Calculated properties

Ba3LaFe2O9 in P-3m1
functional: HSE06
largest spin moment on one atom: 3.242 μB

monoclinic K₂FeNiCl₆ in #5
functional: PBEsol+SOC
largest spin moment on one atom: 3.498 μB
largest orbital moment on one atom, in size: 0.175 μB

Co2V2O7 in C2/m
functional: HSE06
largest spin moment on one atom: 2.698 μB

triclinic HMnCl₃ in #2, neutral Cl vacancy defect (VCl) (site 2 of 3), simulation box of 30 atoms
functional: rVV10
remark: not the ground state; doubtful: this method may have relaxed the cell to another structure than the given one
largest spin moment on one atom: 4.395 μB

orthorhombic LuVO₃ in #62
functional: rMS-RPBEl
largest spin moment on one atom: 1.853 μB
experimental value: ordered moment 1.2 μB (single crystal, for V, single-crystal neutron diffraction and spherical neutron polarimetry)

MnBi2Te4 in P-1
functional: mBEEF
remark: not the ground state
largest spin moment on one atom: 4.327 μB
experimental value: MnBi2Te4 (R-3m): ordered moment 4.04 μB (for Mn, 10 K, neutron powder diffraction)

tetragonal LiUN₂ in #141, (0 0 1) surface, 13.8 Å thick layer
functional: r2SCAN
largest spin moment on one atom: 1.131 μB

tetragonal CeCuOTe in #129, (1 0 0) surface, 6.0 Å thick layer
functional: r2SCAN
largest spin moment on one atom: 0.928 μB

hexagonal TaNb₂MoS₈ in #187, neutral S vacancy defect (VS) (site 4 of 4), simulation box of 48 atoms
functional: r2SCAN+D3(BJ)
largest spin moment on one atom: 0.496 μB

cubic Cm₃CdO₄ in #221
functional: HSEsol
remark: not the ground state
largest spin moment on one atom: 6.563 μB
energy of mixing from CmO and CdO in the Fm-3m structure: 5.727 meV/atom

monoclinic Rb₁₉BaCu₄Sb₈ in #8
functional: r2SCAN
remark: doubtful: the moment doesn't fit the electron count, so bands are partly filled on this k-mesh
largest spin moment on one atom: 0.045 μB

tetragonal vanadium(III) oxyfluoride in #92, (0 0 1) surface, 9.1 Å thick layer
functional: r2SCAN
largest spin moment on one atom: 1.751 μB

Y2CrMnO6 in P21/c
functional: r2SCAN+rVV10
remark: not the ground state
largest spin moment on one atom: 3.405 μB

tetragonal Li₂EuGeS₄ in #121, (1 0 0) surface, 9.7 Å thick layer
functional: HISS
largest spin moment on one atom: 6.941 μB

orthorhombic Cs₂RuF₂I₃Br in #42
functional: PBEsol
largest spin moment on one atom: 1.522 μB

MgVO2 in C2/m
functional: PBEsol
largest spin moment on one atom: 1.947 μB

trigonal Sr₃HfFe₂O₉ in #164
functional: r2SCAN+rVV10
largest spin moment on one atom: 3.353 μB

RuTlTeO6 in P312, (11-20) surface, 7.9 Å film
functional: HISS
largest spin moment on one atom: 1.790 μB

orthorhombic HoCuS₂ in #62
functional: PBEsol
remark: not the ground state
largest spin moment on one atom: 3.748 μB

Ba3NiGe2O8 in P-3m1
functional: vdW-DF-C09
largest spin moment on one atom: 1.573 μB

orthorhombic Mn₂HfWO₈ in #65, (0 1 0) surface, 10.5 Å thick layer
functional: HSEsol
remark: not the ground state
largest spin moment on one atom: 3.524 μB

monoclinic CsCr₅S₈ in #12
functional: r2SCAN+rVV10
remark: not the ground state
largest spin moment on one atom: 2.926 μB

calcium titanate-type magnesium aluminate, Te-for-Al substitution (TeAl), sublattice concentration 1/12
functional: PBEsol
remark: doubtful: differences from other cells or methods may come from unequal k-meshes, smearings or other settings
largest spin moment on one atom: 0.181 μB

Li2NiO2 in P-3m1, (0001) surface, 14.8 Å film
functional: HSE12s
largest spin moment on one atom: 1.754 μB